{"formula": "PdPt₂Ni₂Ru", "sg": "P4/mmm", "xc": "HSE06 hybrid DFT", "remark": "doubtful: it includes the strain energy of another functional's geometry", "E_form [eV/atom]": -0.13}
{"formula": "SnPdTa₆", "sg": "P3", "xc": "PET-OMAD-S (machine-learned potential)", "lowest zone-center optical phonon frequency (negative if imaginary) [1/cm]": 68.96}
{"formula": "HgAg₂GeSe₂Te₂", "sg": "P1", "xc": "DFT (PBEsol)", "relative energy vs. Fmm2 ordering [meV/atom]": 37.20}
{"formula": "Bi₂SbS₂", "sg": "C2/m", "case": "(001)-plane biaxial strain: +3%", "xc": "r2SCAN meta-GGA", "calculated smallest valence-to-conduction band gap at the same k-point [eV]": 0.642}
{"formula": "Fe₅Ge", "sg": "P3̄m1", "case": "(112̄0)-plane biaxial strain: -1%", "xc": "PBEsol+DMFT", "maximum long-time d-shell magnetic moment in the paramagnetic phase [μ_B]": 2.235, "max. d-shell μ_inst [μ_B]": 2.546}
{"formula": "Co₆MoTa", "sg": "I4mm", "xc": "SevenNet-0 (machine-learned potential)", "remark": "without LO-TO splitting", "highest optical phonon frequency at Γ [1/cm]": 223}
{"formula": "RhIrBaP₂", "sg": "I4̄m2", "xc": "HSE06 hybrid DFT", "remark": "doubtful: it includes the strain energy of another functional's geometry", "E_form [eV/atom]": -1.08}
{"formula": "Eu3Bi2", "sg": "R-3c", "xc": "DFT (PBEsol)", "magnetic moment per atom [μB per atom]": 4.20}
{"formula": "Co₂Al₃Ru", "sg": "P3m1", "xc": "DFT (PBEsol)", "electronic density of states near the Fermi level (within about 0.2 eV) [states/eV per atom]": 0.964, "spin polarisation of the electronic states near the Fermi level [%]": -24.03, "maximum site-projected spin moment [μ_B]": 1.663}
{"formula": "cubic perovskite potassium niobium oxide", "case": "uniaxially strained by +3% along [001]", "xc": "AM05", "median optical transition energy [eV]": 4.423, "E_strain [meV/atom]": 12.21, "tension-positive uniaxial stress [GPa]": 9.841}
{"formula": "Re₂SSeTe₂", "sg": "P3m1", "xc": "DFT-LDA", "electronic density of states near the Fermi level (within about 0.2 eV) [states/eV per atom]": 0.888}
{"formula": "Ni₆Hf₂B", "sg": "Fm3̄m", "xc": "vdW-DF2", "E_form [eV/atom]": -0.41}
{"formula": "Al₇Ni₂Nb₂Ta", "sg": "Cm", "xc": "HSE06 hybrid DFT", "remark": "doubtful: it includes the strain energy of another functional's geometry", "E_form [eV/atom]": -0.32}
{"formula": "Al₂Cu₂AgNi₃", "sg": "R3m", "xc": "MACE-MPA-0 (machine-learned potential)", "E_form [eV/atom]": -0.19}
{"formula": "GdNiO2", "sg": "P4/mmm", "case": "at 8 GPa", "xc": "TASK", "electronic density of states near the Fermi level (within about 0.2 eV) [states/eV per atom]": 0.138, "spin polarisation of the electronic states near the Fermi level [%]": 34.41, "maximum site-projected spin moment [μ_B]": 6.760}
{"formula": "Ga₂IrO₆", "sg": "Pnnm", "xc": "r2SCAN meta-GGA", "electronic density of states near the Fermi level (within about 0.4 eV) [states/eV per atom]": 0.454}
{"formula": "C₃H₉ClSi", "sg": "P2₁/m", "case": "at a pressure of 4 GPa", "xc": "HSE06+BSE", "electron–hole binding energy of the lowest direct excitonic state [eV]": 1.465, "RI at 589 nm (incl. excitons)": 1.818}
{"formula": "RuSn2", "sg": "I4/mcm", "case": "-0.8% uniaxial strain along [100]", "xc": "r2SCAN meta-GGA", "c-axis lattice parameter [Å]": 5.784, "density [g cm⁻³]": 9.581, "average nearest-neighbor distance [Å]": 2.784, "shortest Ru–neighbor distance in the first coordination shell [Å]": 2.784, "distance from ruthenium to the furthest atom in its first coordination sphere [Å]": 2.892, "average transverse strain [%]": 0.227, "measured": "unstrained RuSn2 (I4/mcm): a = 6.389, c = 5.693 Å (diffraction)"}
{"formula": "SnAgSb", "sg": "P3m1", "case": "(0001)-plane biaxial strain: -0.5%", "xc": "vdW-DF-C09", "remark": "doubtful: it relaxed to a cell whose proportions differ from the given one's by over 8%", "average volume per atom [Å3/atom]": 24.9}
{"formula": "FePTe", "sg": "P2₁/c", "xc": "DFT (PBEsol)", "E_form [eV/atom]": -0.49}
{"formula": "Sb₃Ga₃N₅As", "sg": "P3m1", "case": "(0001)-plane biaxial strain: +1%", "xc": "optB88-vdW", "electronic density of states near the Fermi level (within about 0.4 eV) [states/eV per atom]": 0.236}
{"formula": "Cd₂MgTe₃", "sg": "Cm", "case": "fixed MgZn₂Te₃ cell", "xc": "DFT (PBEsol)", "average nearest-neighbor distance [Å]": 2.665, "average distance from the Cd site to its 4 nearest neighbors [Å]": 2.699}
{"formula": "Zn₄CdMgO₆", "sg": "P3", "xc": "evGW@r2SCAN", "calculated band-gap energy [eV]": 3.29}
{"formula": "diiron silicide (Fe₂Si)", "sg": "P3̄m1", "case": "uniaxially strained by +0.8% along [0001]", "xc": "DFT (PBEsol)", "magnetic moment per atom [μB per atom]": 0.67}